First-principles data

With r²SCAN, we obtain for ordered Mg₀.₄Hg₀.₂Zn₀.₄Te (I-4m2, #119) (under 1.5 GPa pressure) a unit-cell parameter a of 4.428 angstrom, a c-axis length of 31.54 angstrom, a calculated density of 5.467 g/cm^3, an average nearest-neighbor distance of 2.692 angstrom and an average distance from the Te site to its 4 nearest neighbors of 2.720 angstrom. Calculations on Ga₅AlP₄Sb₂ (Pmm2, #25) (biaxially strained by +0.75% in the (001) plane) with HSE06 yield a unit-cell parameter a of 4.048 angstrom, a b of 12.16 angstrom, a c-axis length of 5.652 angstrom, a calculated density of 4.434 g/cm^3, an average nearest-neighbor distance of 2.430 angstrom and a shortest center-to-vertex distance in the Ga coordination polyhedron of 2.370 angstrom. As measured, SO2 (Aea2) has a = 6.07, b = 5.94, c = 6.14 Å (143 K, diffraction, on the paper's own axes). As measured, SO2 (phase not stated) at ambient pressure has a density of 1.9 g/cm³. With HSE06+D3, we obtain for SO2 (Aea2) (at 1 GPa) a unit-cell parameter a of 5.921 angstrom, a b of 5.781 angstrom, a c-axis length of 5.999 angstrom, a calculated density of 2.072 g/cm^3, an average nearest-neighbor distance of 1.423 angstrom and a shortest center-to-vertex distance in the S coordination polyhedron of 1.423 angstrom. When CuNbO3 (C2/m) is measured, a = 9.499, b = 8.439, c = 6.768 Å (powder X-ray diffraction, on the paper's own axes). Calculations on CuNbO₃ (C2/m, #12) with HSE06 yield a unit-cell parameter a of 9.560 angstrom, a b of 8.548 angstrom, a c-axis length of 6.877 angstrom, a calculated density of 4.836 g/cm^3, an average nearest-neighbor distance of 1.838 angstrom and a ∠(a, c) of the conventional cell of 88.11 °. Calculations on Pd₂AuZn₆ (P-62m, #189) with r²SCAN yield a unit-cell parameter a of 7.387 angstrom, a c-axis length of 2.798 angstrom, a calculated density of 10.07 g/cm^3 and an average nearest-neighbor distance of 2.625 angstrom. With r²SCAN, we obtain for gallium monoxide (GaO) (Imm2, #44) (+1% [010] uniaxial strain) a unit-cell parameter a of 3.083 angstrom, a b of 8.232 angstrom, a c-axis length of 4.851 angstrom, a calculated density of 4.625 g/cm^3, an average nearest-neighbor distance of 1.892 angstrom and a shortest center-to-vertex distance in the O coordination polyhedron of 1.892 angstrom. In the lab, YVO4 (I41/a) shows a = 5.032, c = 11.233 Å (powder, synchrotron X-ray diffraction). In the lab, YVO4 (I41/amd) shows a density of 4.22 g/cm³ (298 K). With HSE06, we obtain for scheelite-type yttrium orthovanadate a unit-cell parameter a of 5.015 angstrom, a c-axis length of 11.21 angstrom, a calculated density of 4.803 g/cm^3, an average nearest-neighbor distance of 1.816 angstrom and an Y–neighbour distance averaged over the 8 closest atoms of 2.370 angstrom. Measurements on unstrained YSF (hexagonal β, P63/mmc) find a density of 3.93 g/cm³ (293 K, directly measured, not X-ray, direct density measurement). With r²SCAN, we obtain for yttrium fluorosulfide (YSF) (Pnma, #62) (biaxially strained by -3% in the (001) plane) a unit-cell parameter a of 11.10 angstrom, a b of 3.901 angstrom, a c-axis length of 5.415 angstrom, a calculated density of 3.963 g/cm^3, an average nearest-neighbor distance of 2.403 angstrom and a shortest center-to-vertex distance in the S coordination polyhedron of 2.717 angstrom. Calculations on BeZn₂Te₃ (P3m1, #156) (under 1 GPa pressure) with HSE06 yield a unit-cell parameter a of 4.198 angstrom, a c-axis length of 10.33 angstrom, a calculated density of 5.507 g/cm^3, an average nearest-neighbor distance of 2.532 angstrom, a shortest center-to-vertex distance in the Te coordination polyhedron of 2.421 angstrom and a maximum distance from Te to its first-shell neighbors of 2.636 angstrom. Calculations on Y₃Ag₂In (P4/mmm, #123) with r²SCAN yield a unit-cell parameter a of 3.649 angstrom, a c-axis length of 11.16 angstrom, a calculated density of 6.674 g/cm^3, an average nearest-neighbor distance of 3.157 angstrom and an Ag–neighbour distance averaged over the 8 closest atoms of 3.146 angstrom. Calculations on Al₂GaB₂P₅ (Cm, #8) (+1.5% [010] uniaxial strain) with HSE06 yield a unit-cell parameter a of 19.02 angstrom, a b of 3.614 angstrom, a c-axis length of 5.036 angstrom, a calculated density of 2.986 g/cm^3, an average nearest-neighbor distance of 2.118 angstrom and a shortest center-to-vertex distance in the Ga coordination polyhedron of 2.311 angstrom. With PBEsol, we obtain for BaGa₃In (Fmm2, #42) a unit-cell parameter a of 6.590 angstrom, a b of 6.594 angstrom, a c-axis length of 10.93 angstrom, a calculated density of 6.452 g/cm^3, an average nearest-neighbor distance of 2.832 angstrom and a Ga–neighbour distance averaged over the 4 closest atoms of 2.690 angstrom. In experiments on unstrained AgAlO2 (R-3m), a = 2.89, c = 18.27 Å. Calculations on delafossite silver aluminate (R-3m, #166) (biaxially strained by +1% in the (0001) plane) with r²SCAN yield a unit-cell parameter a of 2.908 angstrom, a c-axis length of 18.33 angstrom, a calculated density of 6.191 g/cm^3, an average nearest-neighbor distance of 1.973 angstrom, a shortest center-to-vertex distance in the O coordination polyhedron of 1.927 angstrom and a maximum distance from O to its first-shell neighbors of 2.109 angstrom. Experimentally, TaAs (I41md) has a = 3.437, c = 11.656 Å (NbAs type). Calculations on tantalum arsenide (TaAs) (I4₁md, #109) with r²SCAN yield a unit-cell parameter a of 3.444 angstrom, a c-axis length of 11.73 angstrom, a calculated density of 12.22 g/cm^3, an average nearest-neighbor distance of 2.612 angstrom and a Ta–neighbour distance averaged over the 6 closest atoms of 2.618 angstrom. Calculations on Sc2Ru2Al (Immm) with r²SCAN yield a unit-cell parameter a of 4.047 angstrom, a b of 5.575 angstrom, a c-axis length of 7.781 angstrom, a calculated density of 6.035 g/cm^3, an average nearest-neighbor distance of 2.607 angstrom and a shortest center-to-vertex distance in the Al coordination polyhedron of 2.540 angstrom. With r²SCAN, we obtain for Na₂YBiTe₄ (P2/m, #10) (biaxially strained by +2% in the (100) plane) a unit-cell parameter a of 7.671 angstrom, a b of 4.544 angstrom, a c-axis length of 8.109 angstrom, a calculated density of 5.332 g/cm^3, an average nearest-neighbor distance of 3.163 angstrom and a shortest center-to-vertex distance in the Na coordination polyhedron of 3.270 angstrom. With r²SCAN, we obtain for Na₃WO₃F₃ (R3, #146) (+2.4% [0001] uniaxial strain) a unit-cell parameter a of 5.560 angstrom, a c-axis length of 14.95 angstrom, a calculated density of 4.453 g/cm^3, an average nearest-neighbor distance of 2.029 angstrom, a shortest center-to-vertex distance in the W coordination polyhedron of 1.771 angstrom and a maximum distance from W to its first-shell neighbors of 1.771 angstrom. Calculations on MgCd₂SeTe₂ (Cm, #8) (under 4 GPa pressure) with r²SCAN yield a unit-cell parameter a of 14.55 angstrom, a b of 4.408 angstrom, a c-axis length of 6.179 angstrom, a calculated density of 5.394 g/cm^3, an average nearest-neighbor distance of 2.607 angstrom and a shortest center-to-vertex distance in the Mg coordination polyhedron of 2.495 angstrom. Calculations on Ga₇N₂P₅ (R3m, #160) with r²SCAN yield a unit-cell parameter a of 3.682 angstrom, a c-axis length of 63.02 angstrom, a calculated density of 4.519 g/cm^3 and an average nearest-neighbor distance of 2.188 angstrom. Calculations on Cs₂PtF₄Cl₂ (I4/mmm, #139) (+1% [001] uniaxial strain) with r²SCAN yield a unit-cell parameter a of 7.046 angstrom, a c-axis length of 8.392 angstrom, a calculated density of 4.845 g/cm^3, an average nearest-neighbor distance of 2.336 angstrom, a shortest center-to-vertex distance in the Cl coordination polyhedron of 2.317 angstrom and a maximum distance from Cl to its first-shell neighbors of 2.317 angstrom. In experiments on CoTe2 (Pnnm), a = 5.318, b = 6.319, c = 3.886 Å (single crystal, 293 K, single-crystal X-ray diffraction, on the paper's own axes) and the density is 8 g/cm³ (marcasite, from X-ray cell). Calculations on cobalt ditelluride (CoTe₂) (Pnnm, #58) with PBEsol yield a unit-cell parameter a of 5.259 angstrom, a b of 6.192 angstrom, a c-axis length of 3.860 angstrom, a calculated density of 8.300 g/cm^3 and an average nearest-neighbor distance of 2.537 angstrom. With r²SCAN, we obtain for BaMgAu2Sn (F222) a unit-cell parameter a of 6.533 angstrom, a b of 6.568 angstrom, a c-axis length of 11.91 angstrom, a calculated density of 8.764 g/cm^3, an average nearest-neighbor distance of 2.945 angstrom and a Ba–neighbour distance averaged over the 16 closest atoms of 3.671 angstrom. Calculations on CsTlIn₂I₄ (P2/m, #10) (-1% [010] uniaxial strain) with r²SCAN yield a unit-cell parameter a of 8.855 angstrom, a b of 5.038 angstrom, a c-axis length of 8.870 angstrom, a calculated density of 4.767 g/cm^3, an average nearest-neighbor distance of 3.537 angstrom and a shortest center-to-vertex distance in the In coordination polyhedron of 3.466 angstrom. With r²SCAN, we obtain for CaIrAl4Si2 (P4/mmm) a unit-cell parameter a of 4.144 angstrom, a c-axis length of 8.363 angstrom, a calculated density of 4.583 g/cm^3 and an average nearest-neighbor distance of 2.548 angstrom.